Within RPBE, Ag2Gd (I4/mmm) is found to have a spin moment of Gd of 7.00 μB. α-Al2O3 (R-3c) was studied in r2SCAN+D3, where its isotropic shear modulus equals 169 GPa, its isotropic Young's modulus equals 416 GPa, its isotropic Poisson's ratio equals 0.234, its elastic constant C11 equals 508 GPa, its elastic constant C12 equals 165 GPa and its elastic constant C13 equals 123 GPa. In the lab, Al2O3 (R-3c) shows a shear modulus of 152 GPa (corundum, ceramic, 99.5% purity), a Young's modulus of 386 GPa (α (corundum), ceramic, 99.9% pure), a Poisson's ratio of 0.25 (engineering ceramic), a C11 of 496.5 GPa (corundum), a C12 of 160 GPa (sapphire (corundum), 298 K) and a C13 of 112.2 GPa (trigonal, single crystal, 300 K). potassium chlorate(VII) (Pnma) was studied in r2SCAN (remark: of the electrons alone, at long wavelengths), where its refractive index equals 1.48 and its birefringence equals 0.00391. In experiments on it, the refractive index is 1.4724 (at 589 nm, tabulated value at the sodium D line). Within r2SCAN+rVV10, Ti2LiO4 spinel is found to have a cohesive energy of 6.41 eV per atom. Within PBE, rock-salt BaO (Fm-3m) is found to have an electronic permittivity of 4.18. When BaO (Fm-3m) is measured, the electronic permittivity is 3.9 (square of refractive index). zinc phosphorus trisulfide (C2/m) was studied in vdW-DF2, where its calculated least direct gap equals 1.87 eV. Within BLYP, 211 MAX phase vanadium aluminum carbide is found to have a volume of 12.4 Å³ per atom. Within G0W0@PBE, CsSbSe2 (P21/c) (cell and ions relaxed in r2SCAN+rVV10) is found to have a calculated band gap of 2.18 eV. Within PBE0, tungsten tetrachloride (C2/m) is found to have a volume of 28.7 Å³ per atom. Within B3LYP, ZnTe (F-43m) is found to have a Debye temperature of 225 K. When it is measured, the Debye temperature is 225 K (cubic, single crystal). PbSiO3 (P2/c) was studied in r2SCAN+D3, where its lattice constant a equals 11.170 Å, its lattice constant b equals 7.014 Å, its lattice constant c equals 12.928 Å and its cell angle β equals 119.66 degrees. As measured, it has a = 11.195, b = 7.037 Å (single crystal, single-crystal X-ray diffraction, on the paper's own axes). Within LAK, FePb4Sb6S14 (P21/c) (remark: it relaxed far from the starting structure) is found to have a spin moment of Fe of 3.47 μB.